Computed values

At the r²SCAN level, Ti3CAs in Cmcm, no. 63 shows a net magnetic moment μ of 0.00 μB per atom.
At the r²SCAN level, LiY12Co6 in Im-3 shows an atomic volume of 24.6 Å3/atom.
According to HSE, cubic MgO2 has a theoretical E_g (direct) of 6.48 eV. In experiments on MgO2 (Pa-3), the optical gap is 4.41 eV (nanostructure, UV-Vis absorption).
According to r²SCAN, Ag3In2 in P-3m1, no. 164 has a net magnetic moment μ of 0.00 μB per atom.
According to r2SCAN+rVV10, a (01-18)-oriented InSbTe3 surface in R3m, no. 160 has a surface energy per unit area of 0.34 J m-2.
According to r2SCAN+rVV10, KSbP2Se6 in P21 has an atomic volume of 27.4 Å3/atom. When it is measured, the volume is 27.52 Å³/atom (diffraction).
According to r²SCAN, Ba2CuOsO6 in I4/mmm, no. 139 has an atomic volume of 13.3 Å3/atom.
According to r²SCAN, TiBi2H in R3m has an atomic volume of 21.2 Å3/atom.
At the r²SCAN level, Zr5AgPb3 in P6_3/mcm, no. 193 shows an atomic volume of 22.4 Å3/atom.
According to r²SCAN, MnPt2Se6 in P-31m has a density of 7.28 g/cm³, a decomposition energy ΔE_d (compound minus competing phases) of 19 meV per atom and a cohesive energy of the solid of 3.82 eV atom⁻¹.
At the r²SCAN level, CuMgInTe3 in Cm, no. 8 shows a net magnetic moment μ of 0.00 μB per atom.
At the r²SCAN level, a (001)-oriented YAuIn2 surface in I4/mmm, no. 139 shows a work function of 4.13 eV.